compound, symmetry, case, theory, remark, result, lab value
Co5NiPt3, P31m, -, DFT-HSE06, -, net magnetic moment 1.32 μB/atom, -
Ca2CuO3 (dicalcium cuprate), Immm, uniaxially strained by -3% along [100], LDA (VWN), -, density of states within about 0.2 eV of the Fermi level 0.119 states/eV per atom, -
AlSb (aluminum antimonide), F-43m, pressure: 3 GPa, DFT-r2SCAN, without LO-TO splitting, highest zone-center phonon frequency 333 cm-1, AlSb (F-43m) at ambient pressure: highest zone-centre phonon = 319 cm⁻¹ (infrared reststrahlen reflectivity)
η-AuSn4, Ccce, -, HSE12s, -, density of states within about 0.2 eV of the Fermi level 0.393 states/eV per atom, -